Simulation summary

DFT-r2SCAN predicts that CoNi3Be4 (P4/mmm) has a shear modulus of elasticity of 140 GPa and a Young's modulus of elasticity of 341 GPa.

DFT-r2SCAN predicts that the potassium magnesium vanadium oxide K2MgV2O7 (P42/mnm) has an atomic volume of 17 Å3/atom. When it is measured, the volume is 16.62 Å³/atom (diffraction).

DFT-r2SCAN gives the barium manganese iridium oxide BaMnIrO6 (P312) a net spin moment of 0.0 μB/atom.

DFT-HSE06 predicts that CsAlAs2S5 (C2) has a computed E_gap of 3.3 eV.

r2SCAN+rVV10 gives the potassium sodium platinum arsenide K5Na3Pt4As8 (Pmm2) an atomic volume of 25 Å3/atom.

DFT-PBE predicts that the titanium vanadium oxide Ti2VO6 (P42/mnm) has a calculated density of 4.29 g/cm^3, an energy above the convex hull of competing phases of 61 meV/atom, a cohesive energy of the solid of 6.62 eV atom⁻¹ and a density of states at the Fermi level of 0.54 per eV per atom.

r2SCAN+rVV10 gives AgGaP2Se6 (P-31c) an atomic volume of 24 Å3/atom. Experimentally, it has a volume of 23.44 Å³/atom (diffraction).

r2SCAN0 predicts that NaCaBe2F7 (P-1) has a net spin moment of 0.0 μB/atom.

optB86b-vdW predicts that SbNH3Cl5 (P1) has a calculated density of 2.48 g/cm^3.

DFT-r2SCAN predicts that CsAuBrCl2 (I4/mmm) has an atomic volume of 32 Å3/atom.

r2SCAN+D4 predicts that germanium tetrachloride (I-43m) has a formation energy of -1.1 eV atom⁻¹.

r2SCAN+rVV10 gives the cesium cobalt iron selenide CsCoFeSe3 (Ama2) a calculated density of 4.93 g/cm^3, an energy above the convex hull of competing phases of 24 meV/atom and a cohesive energy of the solid of 3.86 eV atom⁻¹.

DFT-HSE06 gives chlorine (Cmce) a computed smallest direct band-gap energy Eg,dir of 3.80 eV.

DFT-r2SCAN gives sodium aluminate (P3121) a net spin moment of 0.0 μB/atom.

r2SCAN+rVV10 gives BaS3 (P21212) a calculated density of 3.66 g/cm^3, an energy above the convex hull of competing phases of 59 meV/atom and a cohesive energy of the solid of 4.13 eV atom⁻¹. Experiment gives BaS3 (P-421m) a density of 3.94 g/cm³.

r2SCAN+rVV10 gives the cesium actinium bromide Cs2AcBr5 (C2/c) an atomic volume of 42 Å3/atom.